TiZr2HfS6O2 [C2] by DFT (r2SCAN) => V/N 22 Å³ per atom
Ba2NH [P-3m1] by DFT (PBEsol) => V/N 22 Å³ per atom [observed: Ba2NH (R-3m): volume 23.97 Å³/atom (293 K, diffraction)]
VW8Mo4 [R-3m] by PET-OMAD-S (machine-learned potential) => V/N 15 Å³ per atom
CoGdBC [Cc] by DFT (r2SCAN) (remark: doubtful) => V/N 13 Å³ per atom
Co5Fe [P-62m] by EAM (force field) => V/N 11 Å³ per atom
Al5Ru6P [Immm] by SevenNet-l3i5 (machine-learned potential) => V/N 13 Å³ per atom
SnMgSi2O6 [R3] by rev-vdW-DF2 => V/N 13 Å³ per atom
Hg8SeS3Te4 [C2] by optPBE-vdW => V/N 33 Å³ per atom